Rh-Mg-In compound Rh3Mg2In (P4/mmm) by PBEsol → elastic constant C33 215.0 GPa, elastic constant C44 87.15 GPa, Poisson's ratio (Hill average) 0.280, longitudinal speed of sound in a polycrystal 5.261 km/s, transverse speed of sound in a polycrystal 2.909 km/s, elastic Debye temperature 389.8 K
ThSi2-type BaGe2 by PET-OMAD-S (machine-learned potential) → volume 27.2 Å³ per atom; vs experiment: volume 27.93 Å³/atom (diffraction)
Sr-Mg-Co-Ga compound SrMgCoGa2 (P4/mmm), ferromagnetic configuration by mBEEF (remark: doubtful: the average over energy may be far from the value at the Fermi level itself, and can even change the other way) → density of states within about 0.4 eV of the Fermi level 0.389 states/eV per atom
HfMo2CrN4 (P3m1) by PBEsol → volume 9.8 Å³ per atom
Mg-Ni-Ag compound Mg2NiAg (Fm-3m) by r2SCAN-L → formation energy -0.11 eV per atom
Fe-Co-Ga compound FeCoGa (P6_3/mmc) by r2SCAN → magnetic moment 1.30 μB per atom
Co-Pd-Pt compound Co4Pd3Pt2 (C2/m) by PBEsol → volume 13.1 Å³ per atom
L12 Fe3Ga (Pm-3m), +1.5% uniaxial strain along [111] by PBEsol+SOC → calculated band gap 0.00 eV